First-principles data

Ca$_{5}$La$_{6}$Ga$_{18}$O$_{6}$SeS$_{36}$ (space group #1) by hybrid DFT (HSE06) → net spin moment 0.00 μB per atom
KNdTeSe (space group #160) by r2SCAN+rVV10 (remark: 4f moments left out) → net spin moment 0.00 μB per atom
calcite-type InBO3 (space group R-3c), neutral O vacancy by hybrid DFT (HSE06) → change in net spin moment caused by a single vacancy 0.00 μ_B
K$_{3}$Zn$_{3}$As$_{2}$P(001) surface (space group #63) by DFT (r2SCAN) (remark: may be polar) → γ$_{surf}$ 0.49 J m⁻²
HgBe$_{3}$Br$_{6}$ (space group #148) by r2SCAN+rVV10 → calculated density 4.16 g cm⁻³, decomposition energy (negative if stable) 62 meV atom⁻¹, cohesion energy 3.09 eV/atom
Bi5Te4Se2Cl2 (space group R-3m), (0001) surface by r2SCAN+rVV10 → work function φ 5.14 eV
MgSn$_{3}$ (space group #156) by DFT (r2SCAN) → mean atomic volume 32.5 Å3/atom
AuReN$_{2}$ (space group #187) by DFT (r2SCAN) → mean atomic volume 11.7 Å3/atom
Co24TaSe50 (space group P-3m1), (10-10) surface, no spin by r2SCAN+rVV10 → γ$_{surf}$ 0.88 J m⁻²
Zr$_{2}$N$_{2}$Po (space group #11) by DFT (r2SCAN) → ΔE$_{f}$ -1.55 eV/atom
Ag$_{2}$ZnBe$_{3}$Al$_{2}$Te$_{8}$ (space group #1) by a search for surface states (r2SCAN+rVV10) (remark: may differ on a face or cut of like energy) → calculated part of the energy gap E$_{g}$ taken up by surface states 0.00 eV, calculated energy by which filled surface states extend into the bandgap 0.00 eV, calculated in-gap extent of unoccupied surface states below the bulk CBM 0.00 eV
Li$_{2}$CdSnS$_{4}$ (space group #12) by HSE06+D3 → calculated direct gap E$_{g}$^dir 2.57 eV, calculated E$_{g}$^SOC 2.57 eV, calculated density 3.48 g cm⁻³, decomposition energy (negative if stable) 71 meV atom⁻¹ [experiment: Li2CdSnS4 (orthorhombic, Pmn21): band gap = 3.26 eV]
Hf$_{8}$In$_{4}$N$_{5}$ (space group #164) by DFT (r2SCAN) → modulus of rigidity 92 GPa, E-modulus 232 GPa
V$_{4}$Mn$_{3}$Co (space group #229) by DFT (r2SCAN) → modulus of rigidity 106 GPa, E-modulus 194 GPa
Ru3Nb5O16 (space group P1) by DFT (r2SCAN) → ΔE$_{f}$ -2.31 eV/atom
Hg$_{3}$Te$_{2}$Cl$_{2}$ (space group #199) by hybrid DFT (HSE06) → calculated energy band gap 2.78 eV [experiment: band gap = 2.63 eV (295 K, absorption edge)]
Nb$_{3}$As$_{2}$S$_{2}$ (space group #194) by DFT (r2SCAN) → bulk modulus K 59 GPa
BaLaAlSnO6 (space group F-43m), (210) surface by DFT (r2SCAN) → γ$_{surf}$ 1.38 J m⁻²
NdYN$_{2}$ (space group #33) by hybrid DFT (HSE06) (remark: 4f levels left out) → calculated energy band gap 1.96 eV
cobalt digermanide (space group #140) by DFT (r2SCAN) → mean atomic volume 13.7 Å3/atom
NdBi$_{15}$SbOSe$_{10}$(001) surface (space group #6) by DFT (r2SCAN) (remark: on the Se side of (001), with the saddle 0.70 eV below the gas) → r2SCAN activation energy for H$_{2}$O dissociation from the gas phase 0.00 eV
Ag$_{2}$InAlTe$_{4}$ (space group #121) by HSE06+D3 → net spin moment 0.00 μB per atom
Ac$_{2}$Th$_{2}$O$_{7}$ (space group #227) by hybrid DFT (HSE06) → calculated direct gap E$_{g}$^dir 3.88 eV
LiAgZn4Al2O8 (space group Pc), (100)-oriented surface by DFT (r2SCAN) → γ$_{surf}$ 1.06 J m⁻²
La$_{4}$RuW$_{5}$O$_{24}$ (space group #1) by hybrid DFT (HSE06) → calculated energy band gap 2.58 eV
Ca3Ni20Ge6 (space group Fm-3m) by DFT (r2SCAN) (remark: the magnetic order is undecided) → net spin moment 0.00 μB per atom
K$_{5}$H(CN$_{2}$)$_{2}$ (space group #130) by derived from HSE06, and from the study of self-trapping (r2SCAN+rVV10, with the carrier's self-interaction removed), with any spin-orbit correction → calculated bandgap with any SOC correction, minus the depth of the hole polaron level 3.96 eV
Ir$_{19}$Al$_{17}$Si$_{25}$ (space group #8) by DFT (r2SCAN) → mean atomic volume 15.1 Å3/atom
Rb$_{2}$MgZn$_{2}$Si$_{2}$H$_{10}$ (space group #2) by hybrid DFT (HSE06) → calculated energy band gap 3.01 eV
MnHf$_{2}$N$_{4}$ (space group #194) by DFT (r2SCAN) → bulk modulus K 233 GPa
Tl$_{2}$ZnGeTe$_{4}$ (space group #121) by r2SCAN+rVV10 → ΔE$_{f}$ -0.33 eV/atom
NH$_{4}$TlGe$_{2}$Cl$_{6}$ (space group #7) by r2SCAN+rVV10 → calculated energy band gap 3.11 eV